WMoS2Se2 (P-6m2), biaxially strained by +1% in the (0001) plane | HSE06@PBE | calculated energy gap 1.0 eV [measured: WMoS2Se2 (alloy, P63/mmc): optical gap 1.74 eV (nanostructure, UV-Vis absorbance)]
InGa2AlS6 (Cm) | HSE06@PBE | calculated energy gap 2.2 eV
SnGe2O6 (C2) | HSE06@PBE | calculated energy gap 4.4 eV
InGaSSe (R3m), biaxially strained by +1.6% in the (0001) plane | GW (G0W0 from PBE) | calculated energy gap 1.2 eV
LiMnPO4 (lithium manganese(II) phosphate) (I-4), same cell size and shape as LiCoPO4 | PBE | calculated energy gap 2.7 eV
ZrTiH2 (Pmmm), +3% uniaxial deformation along [010] | r²SCAN | calculated energy gap 0.0 eV
Co2AgAl3 (Cm) | WC | calculated energy gap 0.0 eV
ZrTaNbN3 (C2/c), -0.5% uniaxial deformation along [001] | PBEsol | calculated energy gap 0.0 eV
SnSiC2 (P6_3mc) | revPBE | calculated energy gap 1.3 eV
SrHfO3 (Imma) | PBEsol | calculated energy gap 3.9 eV [measured: SrHfO3 (cubic perovskite, Pm-3m): band gap 6.1 eV]
GeSi2O6 (C2), -0.8% uniaxial deformation along [001] | PBEsol | calculated energy gap 4.5 eV
HfZrGe2O8 (I-4), biaxially strained by +1% in the (001) plane | HSE06@PBE | calculated energy gap 5.8 eV
Cd3SSeTe (P3m1) | PBE+D3 | calculated energy gap 0.0 eV
CuInI4 (P2/m) | PBE+D3(BJ) | calculated energy gap 0.0 eV
MgZn3O4 (R3m), +1% uniaxial deformation along [1-100] | PBE+D4 | calculated energy gap 1.1 eV [measured: Mg0.25Zn0.75O (alloy, wurtzite, P63mc): band gap 3.8 eV (film, 300 K, optical absorption)]
LaLuAl2O6 (R32), biaxially strained by +2.4% in the (0001) plane | HSE06@PBE | calculated energy gap 6.8 eV
LaB6 (Pm-3m), +1.5% uniaxial strain along [001], other dimensions held | SCAN | calculated energy gap 0.0 eV
Li2ScTa (Pmm2) | LDA | calculated energy gap 0.0 eV
Ta2O5 (ditantalum pentoxide) (I4/mmm) | PBE | calculated energy gap 1.7 eV [measured: Ta2O5 (phase not stated): band gap 4.0 eV]
InAlO3 (R32), biaxially strained by -1% in the (10-10) plane | HSE06@PBE | calculated energy gap 4.3 eV
Bi3AsO7 (P-1), biaxially strained by +1% in the (001) plane | PBE0@PBE | calculated energy gap 4.0 eV
Al2SbP (P-6m2) | HSE06 | calculated energy gap 0.0 eV
MnTe2 (manganese ditelluride) (Pa-3), same cell size and shape as RuTe2 | HSE06 | calculated energy gap 0.0 eV
SiS2-type beryllium dibromide, +1.5% uniaxial deformation along [001] | HSE06@PBE | calculated energy gap 6.5 eV
GeO2 (I41/amd) | SCAN | calculated energy gap 2.9 eV [measured: GeO2 (rutile, P42/mnm): band gap 4.68 eV (10 K, optical absorption)]
BaNi2AsP (I4mm) | PBE | calculated energy gap 0.0 eV
CdAlInTe4 (I-4), pressurized to 2 GPa | PBEsol | calculated energy gap 1.0 eV
HfTaSnS6 (P3m1), pressurized to 2 GPa | PBE+SOC | calculated energy gap 0.0 eV
Mg5Zn3Se6Te2 (P1), P1-type order, 54% pairs of dissimilar atoms | GLLB-SC | calculated energy gap 2.7 eV
anti-CdCl2-type Cs2O (R-3m) | HSE06@PBE | calculated energy gap 2.3 eV [measured: band gap 2.0 eV]
TiSn2SiO8 (Cmm2) | LDA | calculated energy gap 1.7 eV
wurtzite aluminum monophosphide (P6_3mc), +1.12% shear, axes [11-20] and [0001] | WC | calculated energy gap 1.8 eV [measured: unstrained AlP (F-43m): band gap 2.45 eV (300 K, indirect)]